DFT results

Formula  Symmetry  System  Method  V/N [Å^3/atom]  expt.
Ag2ZnSiS2Se2  C2  -  r2SCAN  22.3  -
NbW5Mo2  I4/mmm  -  PBEsol  15.8  -
Pd₂CuSn₄  R3̄m  -  WC  20.9  -
InGaAl₂P₄  R3m  -  AM05  21.9  -
Mn6FeInO2  Fm-3m  -  MS-B86bl  12.9  -
C₈H₆O₄S₂W  P1̄  external pressure of 1 GPa  rVV10  12.2  C8H6O4S2W (P-1) at ambient pressure: volume = 13.60 Å³/atom (100 K, diffraction)
Ba₅YC₆  C2/m  external pressure of 2 GPa  PBEsol  21.3  -
Pd₄In₃Sn₃  P2/c  -  PBEsol  20.2  -
MgCN₂  R3̄m  under uniaxial strain of -1% in the [0001] direction  r2SCAN  10.8  -
Mg₂SbAs₃  Cmc2₁  -  PBEsol  27.5  -
NpNi2  R-3m  +1.5% uniaxial strain along [0001]  PET-OMat-S (machine-learned potential)  14.5  unstrained NpNi2 (Fd-3m): volume = 14.90 Å³/atom (diffraction)
Pd₈AuGe₂  C2/m  -  MACE-MPA-0 (machine-learned potential)  15.7  -